Formula  Symmetry  Case  Functional  Remark  Result  experimental value
InGa$_{2}$BSb$_{4}$  P3m1  -  PET-OMat-S (machine-learned potential)  -  ΔH$_{f}$ 0.17 eV per atom  -
InAlO$_{3}$  R3m  biaxially strained by -3% in the (11$\bar{2}$0) plane, cell otherwise fixed  r2SCAN+rVV10  doubtful  directionally averaged hole effective mass (harmonic mean) 1.568 m₀  -
Cu$_{2}$InAlO$_{4}$  P$\bar{3}$m1  -  r2SCAN+D3(BJ)  -  mean atomic volume 11.6 Å^3/atom  -
GeSiO4  Cmmm  +3% uniaxial strain along [100], other dimensions held  r2SCAN  -  electron band mass 0.34 m₀  -
calcium chloride (CaCl$_{2}$)  P4$_{2}$/mnm  -  GW (G₀W₀@LDA)  -  calculated E$_{gap}$ 8.18 eV  CaCl2 (Pnnm): band gap = 10.5 eV (single crystal, XPS and quantum yield)
HfCSi$_{4}$N$_{8}$  Pm  -  PBEsol  -  electron band mass 0.70 m₀  -
AuAlCr$_{4}$S$_{8}$  F$\bar{4}$3m  -  MACE-MPA-0 (machine-learned potential)  -  mean atomic volume 18.5 Å^3/atom  -
niobium disulfide (NbS$_{2}$)  -  ultrathin sheet  PBEsol  -  wavenumber of the lowest-lying optical phonon at the Brillouin zone centre (negative if imaginary) 215.5 cm⁻¹  -
zinc-blende SiGe  -  -  GFN1-xTB (tight binding)  -  Voigt–Reuss–Hill shear modulus 39.32 GPa; VRH-averaged elastic modulus E 100.7 GPa; energy relative to the P3m1 phase -4.05 meV/atom  -
rock-salt thallium bromide  Fm$\bar{3}$m  uniaxial [001] strain of -1.2%  PBEsol  -  calculated smallest valence-to-conduction band gap at the same k-point 1.800 eV  unstrained TlBr (Pm-3m): smallest direct gap = 3.05 eV (optical)
γ-magnesium orthosilicate  -  uniaxial [110] strain of -1.6%  LDA  -  electron band mass 0.40 m₀  -
cuprite cuprous oxide  -  (110) biaxial strain, ε = +2.4%  MACE-MPA-0 (machine-learned potential)  -  mean atomic volume 13.2 Å^3/atom  unstrained Cu2O (Pn-3m): volume = 12.97 Å³/atom (diffraction)
Sr2CaTi2O7  I4mm  +1.5% uniaxial strain along [001]  PBE  -  mean atomic volume 13.0 Å^3/atom  -
HfZrSi2O8  C2/m  -  r2SCAN+D3(BJ)  doubtful  directionally averaged hole effective mass (harmonic mean) 2.553 m₀  -
rock-salt SnTe  Fm-3m  -1% biaxial strain in the (001) plane  PBEsol  -  mean atomic volume 30.4 Å^3/atom  unstrained SnTe (Fm-3m): volume = 31.55 Å³/atom (diffraction)
Tl$_{3}$As$_{5}$O$_{9}$  P31m  -  PBE  -  calculated smallest valence-to-conduction band gap at the same k-point 3.102 eV  -
Cs$_{2}$Sn$_{2}$Cl$_{3}$Br$_{3}$  P$\bar{4}$m2  -  MACE-MPA-0 (machine-learned potential)  -  wavenumber of the lowest-lying optical phonon at the Brillouin zone centre (negative if imaginary) -92.44 cm⁻¹  -
Cu9In2Sn  P-3m1  -  WC  -  ΔH$_{f}$ 0.05 eV per atom  -
In3GaS6  R3  -  HSEsol  -  calculated E$_{gap}$ 1.24 eV  -
RuNiGe2  Pmc21  +1.2% biaxial strain in the (001) plane  r2SCAN  -  lattice parameter along the a axis 3.199 Å; cell parameter along the b axis 6.268 Å; lattice constant c 5.672 Å; crystal density 8.909 g/cm3; average nearest-neighbor distance ⟨d$_{NN}$⟩ 2.395 Å; minimum first-shell coordination distance d$_{min}$ of Ni 2.371 Å  -
Tl$_{5}$Cl$_{9}$  R$\bar{3}$c  under an applied pressure of 6 GPa  PBEsol  -  electron band mass 0.31 m₀  -
SrBaHf₂O₆  P4/mmm  -  SCAN  doubtful: it includes the strain energy of another functional's geometry  ΔH$_{f}$ -3.73 eV per atom  -
NaHgP  P6$_{3}$mc  -  r2SCAN+D3(BJ)  -  Voigt–Reuss–Hill shear modulus 14.85 GPa; VRH-averaged elastic modulus E 38.92 GPa; elastic stiffness constant C$_{11}$ 100.5 GPa; elastic stiffness constant C$_{12}$ 43.84 GPa; elastic stiffness constant C$_{13}$ 7.17 GPa; elastic stiffness constant C$_{33}$ 39.44 GPa  -
CuPt-ordered Ga$_{2}$AsSb  R3m  -  PBE  without LO-TO splitting  highest optical phonon frequency at Γ 238 cm⁻¹  -